DFT results

brookite TiO2 (space group Pbca, no. 61), biaxial ε∥ = +1.5%, (100) plane | GFN1-xTB (tight binding) | theoretical band gap: 2.04 eV; vs measured: unstrained TiO2 (brookite, Pbca): band gap = 3.2 eV (direct)
rhombohedral Mg2AsI (space group R3m, no. 160), P = 2 GPa | GW (G0W0 from PBE) | theoretical band gap: 1.75 eV
orthorhombic Sn2SSe (space group Amm2, no. 38) | PBE0@PBE (remark: doubtful) | theoretical band gap: 1.25 eV
8H-SiC (space group P63mc, no. 186), uniaxially strained by -1% along [1-100] | HSE06@PBE | theoretical band gap: 2.56 eV; vs measured: unstrained SiC (8H, P63mc): band gap = 2.86 eV (indirect, exciton gap)
monoclinic Sn2GeSiO8 (space group Pm, no. 6) | DFT (PBEsol) | theoretical band gap: 1.50 eV
1T-HfSe2, biaxial ε∥ = +0.8%, (0001) plane | optB88-vdW | theoretical band gap: 0.61 eV; vs measured: unstrained HfSe2 (P-3m1): band gap = 1.1 eV
monoclinic In5GaAs6 (space group Cm, no. 8), [001]–[010] shear strain: +3% | RPBE | theoretical band gap: 0.00 eV
GeS2 (space group Ibam), -1.2% biaxial strain in the (001) plane | r2SCAN+D3(BJ) | theoretical band gap: 2.16 eV; vs measured: unstrained GeS2 (phase not stated): band gap = 3.4 eV
MgZnO2 (space group Cmmm) | GW (G0W0 from PBEsol) | theoretical band gap: 3.71 eV; vs measured: Mg0.5Zn0.5O (alloy): band gap = 4.5 eV (film, metastable solid solution)
Pb4SSe2Te (space group Pmm2), at 1.5 GPa | DFT (PBEsol) (remark: doubtful: the gap is so narrow that the bands may be crossed or inverted) | theoretical band gap: 0.04 eV
orthorhombic Pb2LaNbO6 (space group Pmm2, no. 25), uniaxially strained by -1% along [001] | PBE0@PBE | theoretical band gap: 3.59 eV
rhombohedral Cd2SeTe (space group R-3m, no. 166), biaxial ε∥ = +1.2%, (0001) plane | DFT (PBEsol) | theoretical band gap: 0.00 eV
monoclinic MgZn5O6 (space group Cm, no. 8), uniaxially strained by +1.2% along [100] | DFT (PBE) | theoretical band gap: 1.08 eV
rhombohedral MgSiAs2 (space group R-3m, no. 166), biaxial ε∥ = +2%, (0001) plane | DFT (PBE) | theoretical band gap: 0.00 eV; vs measured: unstrained MgSiAs2 (I-42d): optical gap = 1.83 eV (at an unstated temperature)
orthorhombic WSnS4 (space group Imma, no. 74), uniaxially strained by -0.5% along [010] | rev-vdW-DF2 | theoretical band gap: 0.00 eV
orthorhombic TiZr3O8 (space group C222, no. 21) | DFT (PBEsol) | theoretical band gap: 2.88 eV
orthorhombic Y2TaNbO8 (space group C222, no. 21), P = 3 GPa | HSE06@PBE | theoretical band gap: 4.05 eV
orthorhombic Ge5Si (space group Imm2, no. 44) | HSE06@PBE | theoretical band gap: 0.89 eV
CuBiBr2I2 (space group P2/m), at 3 GPa | PBE+D3(BJ) | theoretical band gap: 0.43 eV
tetragonal WRe3 (space group P4/mmm, no. 123) | PW91 | theoretical band gap: 0.00 eV
B1 SrS | GW (G0W0 from LDA) | theoretical band gap: 4.19 eV; vs measured: band gap = 4.1 eV (298 K)
trigonal Al3PAs2 (space group P3m1, no. 156) | DFT (PBEsol) | theoretical band gap: 1.27 eV
In2SeS, two-dimensional crystal | HSE06@PBE | theoretical band gap: 2.61 eV
chalcopyrite BeGeP2 | GW (G0W0 from PBE) | theoretical band gap: 1.55 eV
trigonal Zr4S2Se3Te3 (space group P3m1, no. 156) | hybrid DFT (HSE06) | theoretical band gap: 0.21 eV
As4Se4BrClI2, two-dimensional crystal, uniaxial Δa/a0 = +2.25%, with a the shortest lattice vector | HSEsol (remark: doubtful: the k-points may have missed a band edge, or a crossing of bands) | theoretical band gap: 1.81 eV
monoclinic InB2N3 (space group Cm, no. 8) | DFT (PBE) | theoretical band gap: 2.35 eV
Pb2ZrTiO6 (space group Amm2) | DFT (PBE) | theoretical band gap: 2.29 eV
trigonal TiSn2S4Se2 (space group P3m1, no. 156) | HSE03 | theoretical band gap: 0.72 eV
rhombohedral Cs2SnBr3I3 (space group R3m, no. 160), biaxial ε∥ = +2%, (11-20) plane | HSE06@PBE | theoretical band gap: 1.41 eV; vs measured: unstrained Cs2SnBr3I3 (cubic, Fm-3m): band gap = 1.43 eV
HfSnSe4, sheet | hybrid DFT (HSE06) (remark: doubtful: the gap is so narrow that the bands may be crossed or inverted) | theoretical band gap: 0.12 eV
orthorhombic Re3Fe3Ni2 (space group Amm2, no. 38), cell parameters taken from Re3Fe3Pt2 | DFT (PBEsol) | theoretical band gap: 0.00 eV